Computed values

La2MgMnO6 (R-3) / r2SCAN+U / calculated smallest valence-to-conduction band separation at the same k-point 3.06 eV
Ge5Te6 (No. 15), temperature: 300 / Boltzmann equation in r2SCAN / directionally averaged lattice contribution to the thermal conductivity at 300 K (DFT, r2SCAN) 0.377 W m-1 K-1 / worst-direction phonon thermal conductivity k_ph at 300 K (Boltzmann transport, r2SCAN) 0.31 W m-1 K-1 / r2SCAN Boltzmann-transport lattice thermal conductivity anisotropy (highest/lowest direction) at 300 K 1.68 / mean relative phonon linewidth at 300 K (BTE, r2SCAN) 6.11 % / coherence fraction κ_C/(κ_P + κ_C) at 300 K from r2SCAN BTE calculations 41.37 %
strontium gallium oxide Sr3Ga4O9 (No. 35) / r2SCAN0, of the electrons alone, at long wavelengths / refractive index (RI) 1.733 / Δn 0.002
Ag2S3Si (No. 14) / DFT-PBEsol / cell volume per atom 20.5 Å³/atom
rutile-type F2Pd / DFT-r2SCAN / heat of formation -1.41 eV per atom; vs expt.: formation enthalpy -495 kJ/mol (at 298 K, by solution calorimetry)
lanthanum copper germanide LaCu2Ge2 (No. 139) / DFT-r2SCAN / ρ(300 K) for 8 nm × 8 nm wire (r2SCAN, SOC-corrected where applicable) 25.7 micro-ohm cm / r2SCAN Drude scattering time τ of electrons at 300 K, including any SOC correction 12.8 fs / resistivity due to phonon scattering at 77 K, calculated with Ziman's formula 2.70 micro-ohm cm / bare plasma frequency from the r2SCAN functional, after any correction for spin-orbit effects 5.08 eV / temperature coefficient of the phonon-limited resistivity at 300 K (r2SCAN, with any spin-orbit correction) 0.354 % per K / resistivity along the most resistive direction divided by that along the least resistive (r²SCAN, any spin-orbit correction included) 1.26
Mn3ZnN (Pm-3m) / DFT-PBEsol / modulus of rigidity 117 GPa / Young's modulus 291 GPa
ThIr2Ge2 (P4/nmm), (103) surface / DFT-r2SCAN / workfunction 4.13 eV
InSiP (Imm2), temperature: 300, mass of: P, mass: 74.9 / Boltzmann equation in r2SCAN+rVV10, with P's mass set to 74.9 / relative coherence contribution to the lattice thermal conductivity at 300 K (BTE, r2SCAN, one element's mass changed) 0.20 % / relative weight of four-phonon processes in the scattering of heat-conducting phonons at 300 K after changing the mass of one atomic species (r2SCAN Boltzmann transport) 11.7 % / phonon mean free path at 50% cumulative lattice thermal conductivity at 300 K (BTE, r2SCAN, one element's mass changed) 247.1 nm / κ_L along a at 300 K (BTE, r2SCAN, one element's mass modified) 28.49 W m-1 K-1 / b-axis lattice thermal conductivity at 300 K (BTE, r2SCAN) with the atomic mass of one element changed 20.40 W m-1 K-1 / lattice thermal conductivity along the c axis at 300 K (BTE, r2SCAN, one element's mass modified) 22.20 W m-1 K-1
KAu3In4 intermetallic (No. 12) / DFT-r2SCAN / room-temperature resistivity 30.9 micro-ohm cm
barium manganese antimonide BaMn2Sb2 (No. 139) / DFT-r2SCAN / largest atomic magnetic moment 4.15 μ_B / J_s 0.00 T / energy of the lowest non-ferromagnetic order relative to the ferromagnetic state -307 meV per magnetic atom; vs expt.: ordered moment 3.83 μB (for Mn, at 6 K, by neutron diffraction, on a single crystal)
B3Ca5N6 (No. 229) / r2SCAN+rVV10 / cell volume per atom 14.0 Å³/atom
manganese cobalt silicide Mn2Co3Si (No. 65) / r2SCAN, with independent particles / film k at 365 nm 3.34 / refractive index n of the film at 365 nm 3.05
magnesium nickel tantalum oxide Mg2NiTa2O8 (No. 15) / r2SCAN+U, Reuss's bound at 300 K / r2SCAN+U Reuss bulk modulus B_R at 300 K 150.4 GPa
CdCu6Fe2S12Sn3 (No. 82), temperature: 300, mass of: Cd, mass: 65.4 / Boltzmann equation in r2SCAN, with Cd's mass set to 65.4 (remark: without scattering by spins) / Tr(κ_ph)/3 at T = 300 K from the phonon Boltzmann equation at the r2SCAN level, with one atomic species assigned a different mass 6.08 W m-1 K-1 / r2SCAN Boltzmann-transport lattice thermal conductivity κ_l along the best-conducting direction at 300 K after mass substitution on one element 6.43 W m-1 K-1 / lowest directional κ_L at 300 K (r2SCAN, phonon BTE, mass of one element altered) 5.36 W m-1 K-1 / κ_L,max/κ_L,min at 300 K (r²SCAN, BTE, mass of one element modified) 1.20 / isotopically pure average lattice thermal conductivity at 300 K (r2SCAN, BTE, one element's mass changed) 6.12 W m-1 K-1 / κ_L along a at 300 K (BTE, r2SCAN, one element's mass modified) 6.43 W m-1 K-1
lutetium tantalum oxide LuTa3O9 (No. 11) / DFT-r2SCAN / density ρ 9.07 g/cc / E_compound − E_competing phases 5 meV/atom / E_coh 7.42 eV per atom
Zr2CoCuSn2 intermetallic (No. 122) / DFT-r2SCAN / net spin moment 0.00 μB per atom
hafnium tin oxide Hf3SnO8 (No. 3) / Boltzmann equation in r2SCAN / coherence fraction κ_C/(κ_P + κ_C) at 300 K from r2SCAN BTE calculations 2.68 % / r2SCAN Boltzmann-transport lattice thermal conductivity anisotropy (highest/lowest direction) at 300 K 1.55 / worst-direction phonon thermal conductivity k_ph at 300 K (Boltzmann transport, r2SCAN) 8.49 W m-1 K-1 / mean relative phonon linewidth at 300 K (BTE, r2SCAN) 1.28 % / orientation-averaged phonon thermal conductivity at 300 K from r²SCAN Boltzmann transport calculations 11.41 W m-1 K-1 / average lattice thermal conductivity at 300 K for a grain size of 20 nm (r2SCAN) 4.23 W m-1 K-1
AsN3Th3 (No. 148) / DFT-r2SCAN / bulk modulus 105 GPa
Nb2B3 (Cmcm) / DFT-r2SCAN / ρ(300 K) for 8 nm × 8 nm wire (r2SCAN, SOC-corrected where applicable) 18.4 micro-ohm cm / r2SCAN Drude scattering time τ of electrons at 300 K, including any SOC correction 12.9 fs / r2SCAN Ziman electron-phonon resistivity at 77 K, SOC-corrected where applicable 0.82 micro-ohm cm / bare plasma frequency from the r2SCAN functional, after any correction for spin-orbit effects 5.67 eV / phonon-limited (1/ρ)(dρ/dT) at T = 300 K 0.458 % per K / resistivity along the most resistive direction divided by that along the least resistive (r²SCAN, any spin-orbit correction included) 1.85
pyroxene CaGe2MnO6 / r2SCAN+U / density ρ 4.50 g/cc / E_compound − E_competing phases -12 meV/atom
rubidium rhodium arsenide RbRh2As2 (No. 139) / DFT-r2SCAN / modulus of rigidity 34 GPa / Young's modulus 83 GPa
γ''-FeN / DFT-PBEsol / modulus of rigidity 77.9 GPa / Young's modulus 215 GPa
yttrium zinc oxide Y4Zn2O (No. 12) / r2SCAN, for the best-conducting or the mean polarisation (remark: above a zero of ε1 at 0.93 eV that is too damped to count) / lowest plasmon energy for the most conductive or the average polarisation 13.17 eV